At the BLYP+D3 level, β-GaSe (#194) (under an applied pressure of 1.5 GPa) shows a mean atomic volume of 25.3 Å^3/atom. Experiment gives GaSe (P63/mmc) at ambient pressure a volume of 24.13 Å³/atom (diffraction).
At the GGA-PBE level, a 2D form of TlGaSSe (remark: doubtful) shows an EA of 4.11 eV.
At the HSE06@PBE level, ordered Sn<sub>1.5</sub>Ge<sub>0.5</sub>SiN<sub>4</sub> (#6) shows a theoretical band gap of 2.44 eV.
At the GGA-PBEsol level, a sheet of GeSb2Se2Te2 (+1.5% uniaxial strain along a shortest lattice vector) (remark: doubtful) shows an EA of 5.11 eV.
At the GGA-PBEsol level, PbSiGe<sub>2</sub> (#115) (+2.4% uniaxial deformation along [100]) shows a mean atomic volume of 26.1 Å^3/atom.
At the r²SCAN level, AgCoAl (#107) shows a frequency of the lowest Γ-point optical mode (negative values denote imaginary frequencies) of 134.6 cm-1.
According to GGA-PBE, VIrSb (#61) has an a of 6.329 Å, a unit-cell parameter b of 7.254 Å and a c of 9.435 Å.
According to r²SCAN, Sr3YSi8 (R32) has a density of states N(E) averaged over approximately E<sub>F</sub> ± 0.4 eV of 0.322 states/eV per atom.